Formula	Symmetry	Functional	Result	expt.
tetragonal Ba2ReO4	I4/mmm	DFT-r2SCAN	calculated band gap 1.08 eV	-
hexagonal Mo2P3	P6_3/mmc	DFT-r2SCAN	centre of the filled Mo d states -3.58 eV	-
tetragonal Ca2RhN2	I4/mmm	DFT-r2SCAN	density 4.43 g/cm³; cohesive energy 4.56 eV/atom; states at Fermi level 0.57 per eV per atom	-
monoclinic Lu2O2(SO4)	C2/c	r2SCAN+rVV10	density 7.97 g/cm³; energy above competing phases -49 meV/atom; cohesive energy 6.22 eV/atom	-
BaBOF3	P21	DFT-r2SCAN	electronic permittivity by r2SCAN 2.43	-
trigonal CsCoFeO4	P312	r2SCAN+U	largest atomic moment 3.55 μB; magnetisation 0.00 T; lead of parallel spins over the best other order -564 meV per magnetic atom	-
orthorhombic HgCl2	Pnma	r2SCAN+D4	magnetic moment 0.00 μB per atom	-
BaSrPb	F-43m	DFT-r2SCAN	magnetic moment 0.00 μB per atom	-
monoclinic LaPd3O6	C2/m	DFT-r2SCAN	formation energy -1.17 eV per atom	-
rhombohedral LiHSe	R-3	DFT-PBE	magnetic moment 0.00 μB per atom	-
monoclinic KFeZr2Se5	P2_1/m	DFT-r2SCAN	volume 26.8 Å³ per atom	-
CrU2N2	I4/mmm	DFT-r2SCAN	largest atomic moment 2.40 μB; magnetisation 0.23 T; size of the spin polarisation at Fermi level 62 %; lead of parallel spins over the best other order -156.2 meV per magnetic atom	-
orthorhombic VO2	Imma	DFT-r2SCAN	density 4.20 g/cm³; energy above competing phases 37 meV/atom; cohesive energy 6.05 eV/atom; states at Fermi level 0.23 per eV per atom	VO2 (monoclinic, P21/c): cohesive energy = 5.9241 eV per atom (0 K); VO2 (P21/c): density = 4.65 g/cm³ (specific gravity)
Co2MnWO6	R3	r2SCAN+U	volume 11.0 Å³ per atom	-
Ba3ZnS4	I-43m	DFT-r2SCAN	calculated band gap 2.66 eV	-
orthorhombic CuSbS2	Pnma	DFT-PBE	volume 23.6 Å³ per atom	volume = 20.70 Å³/atom (diffraction)
tetragonal LiAgTe	P4/nmm	HSEsol	magnetic moment 0.00 μB per atom	-
cubic V4C3	Pm-3m	DFT-r2SCAN	bulk modulus 264 GPa	-
cubic LiNi2O4	Fd-3m	DFT-r2SCAN	density 4.87 g/cm³; energy above competing phases 20 meV/atom; cohesive energy 4.50 eV/atom; states at Fermi level 0.47 per eV per atom	-
Cs4PtCrSe4	Pmmn	DFT-PBE	density 5.36 g/cm³; cohesive energy 3.15 eV/atom	-
orthorhombic NaH2PO4	Fdd2	DFT-HSE06	calculated band gap 7.67 eV	-
tetragonal Th2Mn3C2As2	I4/mmm	DFT-r2SCAN	formation energy -0.63 eV per atom	-
triclinic Sr2Lu6O11	P1	an estimate of Eu²⁺'s light (r2SCAN+U ΔSCF and a learned potential's force constants, scaled to measurement)	estimated energy of Eu²⁺'s 5d-4f emission 1.86 eV	-
orthorhombic Gd12Co4Cu3	Immm	DFT-r2SCAN	formation energy -0.04 eV per atom	-
rhombohedral Cs2As3	R-3c	r2SCAN+rVV10	density 4.30 g/cm³; energy above competing phases 17 meV/atom; cohesive energy 2.72 eV/atom	-
ScMg2Al	Fm-3m	DFT-r2SCAN	magnetic moment 0.00 μB per atom	-
Li2CdGeSe4	Pmn21	DFT-r2SCAN	density 4.32 g/cm³; energy above competing phases -22 meV/atom; cohesive energy 3.17 eV/atom	Li2CdGeSe4 (orthorhombic): density = 4.357 g/cm³ (X-ray density)
La2PdPtBi2	P-4m2	DFT-HSE06	magnetic moment 0.00 μB per atom	-
monoclinic BaAs3	C2/m	r2SCAN+rVV10	density 5.48 g/cm³; energy above competing phases -26 meV/atom; cohesive energy 3.65 eV/atom; states at Fermi level 0.06 per eV per atom	-
olivine-type Mg2GeSe4	-	HSEsol	calculated least direct gap 2.54 eV; density 4.43 g/cm³; energy above competing phases -21 meV/atom	band gap = 2.02 eV (orthorhombic, single crystal)
Hf2TiN4	Fd-3m	DFT-r2SCAN	volume 12.5 Å³ per atom	-
rhombohedral NiGaF6	R-3	r2SCAN+U	magnetic moment 0.00 μB per atom	-